| formula | space group | experiment | functional | net spin magnetization [T] |
|---|---|---|---|---|
| cubic ScMnRhPt | F$\bar{4}$3m, #216 | - | r2SCAN with spin–orbit coupling | 0.91 |
| cubic ZrTiFe$_{4}$ | F$\bar{4}$3m, #216 | - | r2SCAN with spin–orbit coupling | 0.95 |
| cubic Ni$_{8}$IrS$_{8}$ | Fm$\bar{3}$m, #225 | - | r2SCAN with spin–orbit coupling | 0.17 |
| cubic WMnFe$_{4}$ | F$\bar{4}$3m, #216 | - | r2SCAN with spin–orbit coupling | 1.86 |
| orthorhombic YFe$_{5}$Al$_{7}$ | Imm2, #44 | YFe5Al7 (I4/mmm): saturation moment per atom 0.446 μB (iron magnetization per formula unit) | r2SCAN with spin–orbit coupling | 0.65 |
| YFe3 | P63/mmc | YFe3 (R-3m): saturation moment per atom 1.33 μB (2 K, SQUID magnetometry) | r2SCAN with spin–orbit coupling | 1.21 |
| tetragonal CoNi$_{2}$Al$_{3}$ | P4/mmm, #123 | - | r2SCAN with spin–orbit coupling | 0.16 |
| cubic MoMnCo$_{4}$ | F$\bar{4}$3m, #216 | - | r2SCAN with spin–orbit coupling | 1.51 |
| tetragonal Sc$_{2}$CoCu | P4/mmm, #123 | - | r2SCAN with spin–orbit coupling | 0.12 |
| cubic ScVFe$_{4}$ | F$\bar{4}$3m, #216 | - | r2SCAN with spin–orbit coupling | 0.89 |
| L21 Co$_{2}$VSn | - | saturation moment per atom 0.302 μB (L2_1 Heusler) | r2SCAN with spin–orbit coupling | 0.66 |
| Fe2CuGa | I4/mmm | Fe2CuGa (F-43m): saturation moment per atom 0.9 μB (polycrystal, 5 K, SQUID magnetometry at 5 T) | r2SCAN with spin–orbit coupling | 1.22 |
| MnRuRhSb | F-43m | - | r2SCAN with spin–orbit coupling | 0.96 |
| tetragonal Rb$_{2}$KNiF$_{6}$ | I4/mmm, #139 | - | r2SCAN with spin–orbit coupling | 0.07 |